{"compound": "Rb2In2PbSn", "space_group": "P4mm, No. 99", "system": "sheared by +5.4% between the [001] and [110] axes", "method": "HISS", "calculated band gap [eV]": 0.00}
{"compound": "Sr2CdO3", "space_group": "I4/mmm", "method": "DFT-HSE06", "calculated band gap [eV]": 2.79}
{"compound": "TaMoInC", "space_group": "P-6m2, No. 187", "method": "DFT-r2SCAN", "calculated band gap [eV]": 0.00}
{"compound": "ordered ZnTe0.5Se0.5", "space_group": "Cm, No. 8", "system": "+0.8% (001) biaxial strain", "method": "DFT-r2SCAN", "calculated band gap [eV]": 1.62, "lab value": "unstrained ZnTe0.5Se0.5 (alloy, F-43m): band gap = 2.12 eV"}
{"compound": "ordered Cd0.25Zn0.75WO4", "space_group": "P2, No. 3", "system": "+2% (100) biaxial strain, out-of-plane dimension fixed", "method": "HISS", "calculated band gap [eV]": 5.13}
{"compound": "Ba3SrTa2O9", "space_group": "P-3m1", "method": "DFT-HSE06", "calculated band gap [eV]": 4.94}
{"compound": "half-Heusler TiIrAs", "system": "at p = 4 GPa", "method": "mBEEF", "calculated band gap [eV]": 1.04}
{"compound": "digold sulfide", "space_group": "Pn-3m, No. 224", "system": "at p = 1 GPa", "method": "DFT-PBEsol", "calculated band gap [eV]": 1.89}
{"compound": "Ta8Co2SiGe", "space_group": "P422", "method": "vdW-DF3-opt2", "calculated band gap [eV]": 0.00}
{"compound": "rock-salt NaBr", "space_group": "Fm-3m", "system": "+3.38% shear strain between [110] and [001]", "method": "TM", "calculated band gap [eV]": 4.47, "lab value": "unstrained NaBr (Fm-3m): band gap = 7.4 eV"}
{"compound": "Ga5Sn", "space_group": "Cmmm", "method": "WC", "calculated band gap [eV]": 0.00}
{"compound": "LiHf2Ti", "space_group": "P4/mmm, No. 123", "method": "DFT-HSE06", "calculated band gap [eV]": 0.00}
{"compound": "Hf5Pd", "space_group": "P4/mmm", "method": "DFT-r2SCAN", "calculated band gap [eV]": 0.00}
{"compound": "lead diiodide", "space_group": "Cmc2_1, No. 36", "method": "DFT-HSE06", "calculated band gap [eV]": 2.94, "lab value": "PbI2 (2H, P-3m1): band gap = 2.53 eV"}
{"compound": "vanadium diphosphide", "space_group": "C2/m, No. 12", "system": "-0.8% [001] uniaxial strain", "method": "DFT-r2SCAN", "calculated band gap [eV]": 0.00}
{"compound": "Ti2N2O", "space_group": "C2/m, No. 12", "method": "DFT-r2SCAN", "calculated band gap [eV]": 0.85}
{"compound": "K2NaLiS2", "space_group": "P-4m2", "method": "DD-PBE0", "calculated band gap [eV]": 4.83}
{"compound": "ordered Mg0.5Zn0.5O", "space_group": "P4/nmm, No. 129", "system": "+1.5% [100] uniaxial strain", "method": "DFT-HSE06", "calculated band gap [eV]": 3.83, "lab value": "Mg0.5Zn0.5O (alloy, P63mc): band gap = 4.5 eV (film)"}
{"compound": "ZrSi2", "space_group": "P6/mmm", "method": "WC", "calculated band gap [eV]": 0.00, "lab value": "ZrSi2 (Cmcm): band gap = 0 eV (metallic, no gap)"}
{"compound": "KLi2P", "space_group": "R3m, No. 160", "method": "DFT-HSE06", "calculated band gap [eV]": 1.08}
{"compound": "NbIn", "space_group": "P2_1/m, No. 11", "method": "DFT-HSE06", "calculated band gap [eV]": 0.00}
{"compound": "ordered GeS0.2Se0.6Te0.2", "space_group": "R3m, No. 160", "system": "-1% (0001) biaxial strain", "method": "DFT-r2SCAN", "calculated band gap [eV]": 0.21}
{"compound": "CaY2O4", "space_group": "Fd-3m", "method": "LDA (VWN)", "calculated band gap [eV]": 4.10}
{"compound": "copper aluminum selenide", "space_group": "P4_2/m, No. 84", "method": "DFT-HSE06", "calculated band gap [eV]": 3.62, "lab value": "CuAlSe2 (chalcopyrite, I-42d): band gap = 2.67 eV"}